Computed values

| Crystal | Space group | Case | Functional | Volume [Å³/atom] | lab value |
|---|---|---|---|---|---|
| GdAu2 intermetallic | I4/mmm, #139 | - | r2SCAN | 21.4 | - |
| τ-boride Ni21Sn2B6 | - | - | r2SCAN | 9.9 | - |
| AgCuZnSiTe4 | I-4, #82 | - | HSE06 | 28.4 | - |
| Nb2Fe3Co intermetallic | P6_3/mmc, #194 | - | r2SCAN+rVV10 | 13.4 | - |
| Pd20CuAu15 | C2/m | no spin | r2SCAN | 15.9 | - |
| Mg11Zn24SnO36 | Fmm2 | - | r2SCANh | 11.9 | - |
| cobalt beryllium germanide (Co4Be3Ge) | P4/mmm, #123 | - | r2SCAN+rVV10 | 9.2 | - |
| lead yttrium titanium oxide (PbY4Ti3O14) | R-3m, #166 | - | r2SCAN | 12.2 | - |
| Co3Ru intermetallic | Pm-3m, #221 | - | r2SCAN | 11.9 | - |
| bismuth titanium tungsten oxide (Bi6Ti3WO18) | P1, #1 | - | r2SCAN | 13.1 | - |
| strontium telluride (Sr3Te4) | C2/m, #12 | - | r2SCAN+rVV10 | 38.4 | - |
| HgInPSe | Pmn2_1, #31 | - | r2SCAN+rVV10 | 26.9 | - |
| Zr7O8N4 | P1, #1 | - | r2SCAN | 12.2 | - |
| sodium beryllium arsenide (NaBeAs) | P6_3/mmc, #194 | - | r2SCAN | 18.6 | volume = 18.85 Å³/atom (diffraction) |
| cubic Sc2O3 | Ia-3 | - | r2SCAN+rVV10 | 11.8 | volume = 11.96 Å³/atom (diffraction) |
| calcium magnesium tin oxide (Ca3MgSn2O8) | C2/c, #15 | - | r2SCAN | 13.2 | - |